Simulation summary

[PET-OMat-S (machine-learned potential)] Mn₂CoZnC in No. 123 (remark: without LO-TO splitting): highest-frequency Γ mode without LO–TO splitting = 664 cm-1
[PET-OMat-S (machine-learned potential)] Li₃BiO₄ in No. 121: elastic modulus C44 = 44.77 GPa, Poisson's ratio ν_H in the Hill approximation = 0.270
[r2SCAN meta-GGA] ScPd₂Ga₇ in No. 139: density of states within about 0.2 eV of the Fermi energy = 0.255 states/eV per atom
[PET-OMat-S (machine-learned potential)] Y₂Cr₂C₃ in No. 12, under biaxial strain of -1% in the (001) plane: atomic volume = 13 Å^3/atom
[r2SCAN meta-GGA] TiCr₃C₂N₂ in No. 12, cell parameters taken from HfCr₃C₂N₂: density of states within about 0.2 eV of the Fermi energy = 0.454 states/eV per atom
[rVV10] lutetium oxyiodide in No. 129: calculated smallest valence-to-conduction band gap at the same k-point = 3.287 eV
[HSE06 hybrid DFT] ZrCuAl in P-62m: atomic volume = 17 Å^3/atom
[PET-OMat-S (machine-learned potential)] tetragonal pentamolybdenum trisilicide, +0.75% [110] uniaxial strain: atomic volume = 14 Å^3/atom [experiment: unstrained Mo5Si3 (I4/mcm): volume = 14.17 Å³/atom (diffraction)]
[HSE06 hybrid DFT] Sc₂MnFeIr₂Al₂ in No. 115: density of states within about 0.2 eV of the Fermi energy = 0.222 states/eV per atom, DOS spin polarization near E_F = 8.06 %, maximum spin magnetic moment on a single atom = 4.001 μB
[r2SCAN meta-GGA] Ba₄CaTe₅ in No. 166, under biaxial strain of +1.5% in the (0001) plane: strain energy per atom = 2.708 meV atom⁻¹, average of the two in-plane principal stresses (tension taken as positive) = 0.728 GPa
[HSE06+D3] C₅H₃BrN₂Te₂ in No. 1, pressurized to 4 GPa: crystallographic density D_x = 3.930 g/cm^3, average distance from each atom to its closest neighbor = 1.376 angstrom, mean first-shell distance at the Te site = 2.063 angstrom
[r2SCAN meta-GGA] CdIn2SiO6 in R3, R3 order with 65% unlike pairs: atomic volume = 11 Å^3/atom
[r2SCAN meta-GGA] HfZr₂Pt₄Sb₄ in No. 121 (remark: doubtful): hole effective mass m_h* harmonically averaged over directions = 0.494 m_0
[r2SCAN meta-GGA] Be₂SnGeBi₄ in No. 82: density of states within about 0.2 eV of the Fermi energy = 0.043 states/eV per atom
[rev-vdW-DF2] 1T-tantalum(IV) sulfide in No. 164: atomic volume = 19 Å^3/atom [experiment: TaS2 (Fmm2): volume = 35.06 Å³/atom (diffraction)]
[rVV10] HfTiSe₂Te₂ in No. 8 (remark: without LO-TO splitting): highest-frequency Γ mode without LO–TO splitting = 244 cm-1
[GW (G₀W₀@r2SCAN)] Zn5Te2SSe2 in P1, P1 order with 61% unlike pairs: calculated energy gap = 2.6 eV
[r2SCAN meta-GGA] Fe₄C₂AsSe in No. 187: atomic volume = 11 Å^3/atom
[r2SCAN meta-GGA] Cr₂ZnN in No. 194: calculated energy gap = 0.0 eV
[DFT-LDA] TaSn₂PtTe₈ in No. 156: calculated energy gap = 0.0 eV
[v2-sregTM] Cs₂TlAs in No. 38: average electron effective mass = 0.61 m_0
[r2SCAN+rVV10] NbWSe₂Te₂ in No. 156, under biaxial strain of -0.5% in the (0001) plane: calculated energy gap = 0.0 eV
[r2SCAN+D3(BJ)] C4O2Te4 in P21/c: atomic volume = 23 Å^3/atom
[SevenNet-0 (machine-learned potential)] KMgAsO4 in I-4: bulk modulus B_0 = 39 GPa